Computed values

- Ga$_{2}$InZnLa [Imm2]: r²SCAN volume 21 Å³ per atom
- 3R-tungsten(IV) selenide: LDA ΔE$_{f}$ -0.6 eV atom⁻¹; vs expt.: WSe2 (P63/mmc): formation enthalpy = -0.64 eV per atom (at 298 K)
- RaPbSe₂ [R-3m]: PET-MAD-S 1.6 (machine-learned potential) lowest optical phonon frequency at Γ (imaginary shown as negative) 45.63 1/cm
- Ir$_{3}$CoLa$_{4}$Ge$_{4}$ [I$\bar{4}$2m]: GGA-PBEsol theoretical energy band gap 0.0 eV
- SnCd$_{2}$S$_{2}$Se [P3m1]: PET-OMat-S (machine-learned potential) bulk modulus B 58 GPa
- V3Co [Pm-3n]: MACE-MPA-0 (machine-learned potential) volume 12 Å³ per atom
- Cs2H2FCl3 [Fmm2]: PET-OMat-S (machine-learned potential) volume 30 Å³ per atom
- SnCaNa₂STe₃ [Cm, #8]: GGA-PBEsol average first-shell bond length around the Ca site 2.688 Å
- ZrTaC$_{2}$ [R3m]: GGA-PBEsol ab-plane electron-phonon resistivity at 300 K 44.40 μΩ-cm, c-axis electron-phonon resistivity at 300 K 91.48 μΩ-cm, electron-phonon mass enhancement parameter λ 0.796, average distance an electron travels between collisions at 300 K 2.500 nm
- SnCs$_{2}$Se$_{3}$ [Cmcm]: MACE-MPA-0+D3(BJ) (machine-learned potential) volume 38 Å³ per atom; vs expt.: SnCs2Se3 (C2/m): volume = 41.20 Å³/atom (diffraction)
- Ru$_{4}$GeSi [P4/mmm], fixed Pt$_{4}$GeSi cell: r2SCAN-L theoretical energy band gap 0.0 eV
- V₂AgCu [P4mm]: MS2 N(E) within ~0.2 eV of E$_{F}$ 1.010 states/eV per atom, mean Fermi speed 2.714 10⁵ m/s
- BiLi$_{2}$Rb$_{4}$Sb [Amm2], under uniaxial strain of -1.5% in the [001] direction: GGA-PBEsol theoretical energy band gap 0.6 eV
- Cu$_{4}$Si [I4/m], under uniaxial strain of +0.75% in the [001] direction: PET-MAD-S 1.6 (machine-learned potential) strain energy 0.184 meV atom⁻¹, uniaxial stress (tension positive) 0.620 GPa
- SnGe$_{2}$Si$_{5}$ [P$\bar{4}$2m], under uniaxial strain of +2% in the [001] direction: GFN1-xTB (tight binding) volume 24 Å³ per atom
- Be$_{3}$CdS$_{3}$Se [Pmm2], under uniaxial strain of -1.5% in the [100] direction: MACE-MPA-0 (machine-learned potential) strain energy 1.338 meV atom⁻¹, uniaxial stress (tension positive) -1.620 GPa
- Sr2GeSe4 [Ama2], -1.5% biaxial strain in the (001) plane: r²SCAN strain energy 2.120 meV atom⁻¹, half-trace of the in-plane stress tensor (compression negative) -0.782 GPa
- MoTiSi [Fmmm]: r²SCAN N(E) within ~0.2 eV of E$_{F}$ 0.788 states/eV per atom, unscreened plasma energy averaged over polarisation directions 3.578 eV, orientationally averaged ρλ figure of merit 13.04 10⁻¹⁶ Ω m²
- NaCaP [P-62m]: TASK harmonic average of the effective mass of holes over crystal directions 0.717 m0
- indium(III) antimonide [P4/nmm]: rVV10 volume 30 Å³ per atom; vs expt.: InSb (F-43m): volume = 33.85 Å³/atom (diffraction)
- Li$_{2}$RbCs$_{3}$P$_{2}$ [Pm], under uniaxial strain of +3% in the [100] direction: GGA-PBEsol theoretical direct band gap 0.996 eV
- Al$_{2}$Ti$_{6}$C [Fm$\bar{3}$m]: HSE N(E) within ~0.2 eV of E$_{F}$ 0.740 states/eV per atom, DOS spin polarization near E$_{F}$ -41.25 %, highest spin moment of any atom 0.266 μB
- MgAg2SiSe4 [I-42m], -3% uniaxial strain along [001]: N12-SX volume 25 Å³ per atom
- La$_{4}$As [Pm$\bar{3}$m]: SevenNet-0 (machine-learned potential) longitudinal wave speed c$_{L}$ in a polycrystal 3.139 km s⁻¹, polycrystalline transverse sound velocity 1.370 km s⁻¹, Debye temperature from elastic constants 134.0 K
- AuSrGe$_{3}$ [I4mm]: GGA-PBEsol ΔE$_{f}$ -0.5 eV atom⁻¹
- BaNaAs [P4/nmm]: B3PW91 theoretical energy band gap 1.5 eV
- NiAuFe [I4mm]: r²SCAN ΔE$_{f}$ 0.1 eV atom⁻¹
- sulfur(IV) oxide [P2$_{1}$], at 1.5 GPa: CHGNet 0.3.0+D3(BJ) (machine-learned potential) (remark: doubtful: it relaxed to a cell whose proportions differ from the given one's by over 8%) volume 14 Å³ per atom; vs expt.: SO2 (Aea2) at ambient pressure: volume = 18.45 Å³/atom (143 K, diffraction)
- AlInAsSb [P222$_{1}$]: HSE theoretical direct band gap 0.838 eV
- CuPSe [Pmn21]: HSE theoretical energy band gap 0.0 eV
- Cu$_{2}$NaPSe$_{2}$S$_{2}$ [Fmm2]: GGA-PBEsol direction-averaged optical dielectric constant 8.540, static refractive index n(0) averaged over directions 2.922
- Al$_{2}$AgTi [P4/mmm]: PET-OMAD-S (machine-learned potential) elastic modulus C$_{44}$ 70.91 GPa, Hill-averaged Poisson ratio 0.289, longitudinal wave speed c$_{L}$ in a polycrystal 5.647 km s⁻¹, polycrystalline transverse sound velocity 3.078 km s⁻¹, Debye temperature from elastic constants 406.9 K